DFT results

intermetallic VMo2 [P2_1/m, No. 11]
functional: SCAN
remark: doubtful: it includes the strain energy of another functional's geometry
formation energy: -0.09 eV/atom

intermetallic IrRu4Ag3 [P3m1, No. 156]
functional: PET-OMat-S (machine-learned potential)
formation energy: 0.10 eV/atom

HfAuF6 [R-3]
functional: DFT-r2SCAN
formation energy: -2.80 eV/atom

epsilon-CoSi
functional: N12
formation energy: -0.87 eV/atom
observed: formation enthalpy = -95 kJ/mol (give or take 0.021, at 298 K, by Knudsen effusion mass spectrometry)

Cd3ZnS2Te2 [P3m1, No. 156]
functional: SevenNet-0 (machine-learned potential)
formation energy: -0.55 eV/atom

Ag2SnSiTe4 [P1, No. 1]
functional: DFT-HSE06
remark: doubtful: it includes the strain energy of another functional's geometry
formation energy: -0.09 eV/atom

scandium zirconium titanium germanide (ScZr4TiGe4) [P4/m, No. 83]
functional: r²SCAN+SOC
formation energy: -0.86 eV/atom

TiTaMo5 [Fmm2]
functional: r²SCAN+SOC
remark: doubtful: it includes the strain energy of another functional's geometry
formation energy: -0.06 eV/atom